Calculated properties

Ba2BiNbO6 (space group P4/mmm), at 2.5 GPa
functional: MACE-MPA-0 (machine-learned potential)
cell volume per atom: 16.0 A^3/atom

monoclinic TiGa2AlP4 (space group Pm)
functional: PBE
mean bond length between the Ti site and its 4 nearest neighbours: 2.419 Å

cubic CaSrRu2O6 (space group Fm-3m)
functional: vdW-DF-cx
magnetization M: 0.32 Bohr magnetons per atom

NiCuIn (space group P3m1)
functional: SevenNet-0 (machine-learned potential)
remark: without LO-TO splitting
highest-frequency Γ mode without LO–TO splitting: 260 cm⁻¹

tetragonal SnGeSi14 (space group P-42m)
functional: AM05
formation energy per atom: 0.04 eV per atom

MoSeTe (space group P-6m2), +2% biaxial strain in the (0001) plane, other dimensions held
functional: optB88-vdW
calculated minimum direct energy gap: 0.364 eV

trigonal In3Ga2BN6 (space group P3m1)
functional: PBE
cell volume per atom: 13.0 A^3/atom

InGaN2 (space group P-4m2)
functional: PET-OMAD-S (machine-learned potential)
remark: without LO-TO splitting
highest-frequency Γ mode without LO–TO splitting: 607 cm⁻¹

3R-WS2 (space group R3m), -0.8% uniaxial strain along [11-20]
functional: PBE+D3(BJ)
average Poisson strain: 0.163 %

monoclinic In2Ga3Al3N8 (space group Pm)
functional: PBEsol
cell volume per atom: 12.0 A^3/atom

tetragonal K2PdBr4 (space group P4/mmm)
functional: PBEsol
formation energy per atom: -1.29 eV per atom
lab value: formation enthalpy = -938.1 kJ/mol (298.15 K, National Bureau of Standards selected thermochemical value)

ZrSeTe, sheet, -2% uniaxial strain in its plane, at right angles to a shortest lattice vector
functional: r2SCAN
work function φ: 4.93 eV

Sn3HfF10 (space group Pmmm)
functional: PBE0@PBE
calculated band-gap energy: 4.06 eV

rhombohedral TiScO3 (space group R3c)
functional: PBEsol
formation energy per atom: -3.28 eV per atom

orthorhombic Fe2CoPt (space group Immm)
functional: EAM (force field)
remark: without LO-TO splitting
highest-frequency Γ mode without LO–TO splitting: 318 cm⁻¹

tetragonal YNbO4 (space group P-4m2), at 20 GPa
functional: GW (G0W0@PBE)
calculated band-gap energy: 2.72 eV
lab value: YNbO4 (C2/c) at ambient pressure: optical gap = 4.3 eV (luminescence excitation spectrum)

tetragonal Y6AlC2Pb (space group P4/mmm), -2% biaxial strain in the (001) plane
functional: PET-OMat-S (machine-learned potential)
energy difference ΔE with respect to the unstrained lattice: 12.05 meV atom⁻¹
average in-plane stress (σ_xx + σ_yy)/2 (tensile > 0): -4.283 GPa

W2MoO9 (space group Cmmm), +3.6% biaxial strain in the (001) plane
functional: SevenNet-l3i5 (machine-learned potential)
cell volume per atom: 16.7 A^3/atom

tetragonal Pb4CI4 (space group I4/mmm), on the lattice of Ca4CI4
functional: r2SCAN
avg. NN distance r_NN: 2.949 Å
mean radius of the first coordination shell around the lead site: 2.667 Å

trigonal HfTi4Se10 (space group P-3m1), +0.8% biaxial strain in the (0001) plane
functional: PBE+D3(BJ)
calculated band-gap energy: 0.00 eV

rhombohedral CdMnSSe (space group R3m)
functional: PBEsol
remark: not the ground state
cell volume per atom: 19.4 A^3/atom

Cu3Se2 (space group Cmm2), -2.4% biaxial strain in the (001) plane
functional: PBE
remark: doubtful: it relaxed to a cell whose proportions differ from the given one's by over 8%
density of states within about 0.2 eV of the Fermi energy: 0.818 states/eV per atom
energy difference ΔE with respect to the unstrained lattice: 4.348 meV atom⁻¹
average in-plane stress (σ_xx + σ_yy)/2 (tensile > 0): -1.629 GPa

cubic CrRh2O4 (space group Fd-3m)
functional: PBEsol
remark: doubtful
crystal density: 7.147 g/cm^3
avg. NN distance r_NN: 1.880 Å
a-axis length: 8.426 Å
mean bond length between the Cr site and its 4 nearest neighbours: 1.779 Å

orthorhombic Cd4SeTe3 (space group Pmm2), -4.5% biaxial strain in the (100) plane
functional: Stillinger-Weber (force field)
energy difference ΔE with respect to the unstrained lattice: 34.37 meV atom⁻¹
average in-plane stress (σ_xx + σ_yy)/2 (tensile > 0): -3.892 GPa